We ran hybrid DFT (HSE06) on CCd3Hf9N2 [P-3m1] and found that its theoretical E_gap is 0.00 eV. We ran DSH on GeNO2Y [I212121] (using the YTiNO2 cell parameters) and found that its theoretical E_gap is 2.21 eV. We ran PBEsol+DMFT on ordered Mn2Ga0.5Al0.5 [Cmmm] and found that its theoretical E_gap is 0.00 eV. We ran MS0 on AgCuSe3 [C2] and found that its theoretical E_gap is 0.00 eV. We ran DFT (r2SCAN) on rutile O2Ru (+1% biaxial strain parallel to (110)) and found that its theoretical E_gap is 0.00 eV. In the lab, unstrained O2Ru (P42/mnm) shows a band gap of 0 eV (a metal, no gap). We ran DFT (PBEsol) on CoF6Ga [R-3] (under uniaxial strain of -1.5% in the [0001] direction) and found that its theoretical E_gap is 0.00 eV. We ran hybrid DFT (HSE06) on Hf2Pt3Si4 [P-3m1] and found that its theoretical E_gap is 0.00 eV. We ran hybrid DFT (HSE06) on BaNb4O12Sr [P2/m] ((100)-plane biaxial strain: +2.4%, cell clamped out of plane) and found that its theoretical E_gap is 3.87 eV. As measured, unstrained Sr0.5Ba0.5Nb2O6 (tetragonal tungsten bronze, P4bm) has a band gap of 3.26 eV (ceramic, spectroscopic ellipsometry).